HSE06 run on TiTa2Nb5 (No. 139) finished: calculated band gap = 0.00 eV
HSE06 run on InB3Sb2As2 (Amm2) finished: volume = 19.2 Å³/atom
HSE06 run on MgGeZn3O5 (No. 44) finished: formation energy = -1.50 eV/atom
HSE06 run on BeZnPb2P2As2 (No. 1) finished: calculated smallest direct gap = 0.501 eV
r2SCAN+rVV10 run on Pb2Sn2S3Te (No. 38) finished: mean electron effective mass = 0.27 m_e
PBEsol run on wurtzite LaN (P63mc) finished: volume = 21.3 Å³/atom; vs experiment: LaN (Fm-3m): volume = 18.30 Å³/atom (diffraction)
r2SCAN run on rubidium hexabromotitanate(IV) (No. 225) finished: volume = 32.7 Å³/atom
SevenNet-l3i5 (machine-learned potential) run on AgIn4AlSe8 (No. 111) finished: bulk modulus = 24 GPa
PBEsol run on VMoSi4 (No. 12), lattice fixed to that of TaMoSi4 finished: density of states within about 0.2 eV of the Fermi level = 0.380 states/eV per atom, Drude plasma energy (mean over directions) = 3.406 eV, resistivity times mean free path, ρλ (mean over directions) = 17.61 10⁻¹⁶ Ω m²
HSE06 run on Ba3Ti2S7 (I4/mmm), at 0.5 GPa (remark: doubtful) finished: calculated smallest direct gap = 0.778 eV
AK13 run on In2AlGaSe4 (No. 8) finished: hole mass (harmonic mean over directions) = 0.552 m_e
mTASK run on NaHgBiS4 (No. 82) finished: mean electron effective mass = 1.24 m_e
PET-OMat-S (machine-learned potential) run on Ga3Al2Sb5 (No. 5) finished: volume = 30.1 Å³/atom
rVV10 run on niobium disulfide (No. 166), at 1 gigapascals finished: volume = 19.9 Å³/atom
HSE06 run on Fr2MoOCl5 (No. 107) finished: net magnetic moment = 0.11 μB/atom
r2SCAN run on MnFe (No. 187) finished: density of states within about 0.2 eV of the Fermi level = 1.112 states/eV per atom, mean Fermi velocity = 3.596 10⁵ m/s, shear modulus (Hill average) = 171.3 GPa, Young's modulus (Hill average) = 435.5 GPa, elastic constant C11 = 532.8 GPa, elastic constant C12 = 236.9 GPa
LDA run on cesium bromide (No. 194) (remark: without LO-TO splitting) finished: highest zone-center phonon frequency = 94 cm-1; vs experiment: CsBr (Pm-3m): highest zone-centre phonon = 76.39 cm⁻¹ (measured phonon dispersion)
PET-OMat-S (machine-learned potential) run on Pt8Pd (No. 139) finished: volume = 15.6 Å³/atom
HSE06 run on Cs2SeI4 (No. 139), (001) plane strained biaxially by +2.4% finished: calculated band gap = 2.58 eV
PET-OMat-S (machine-learned potential) run on HfRuGa5 (P4/mmm) (remark: without LO-TO splitting) finished: highest zone-center phonon frequency = 259 cm-1
HSE06 run on pyrite-type MgSe2 (No. 205) (remark: doubtful: it includes the strain energy of another functional's geometry) finished: energy relative to the Pnnm structure = -37.74 meV/atom
PBEsol run on LuAgO (No. 129) finished: volume = 17.0 Å³/atom
r2SCAN run on TaVIr2O8 (No. 71) finished: volume = 10.8 Å³/atom
DD-PBE0 run on LaAuS2 (C2/m) finished: calculated smallest direct gap = 2.729 eV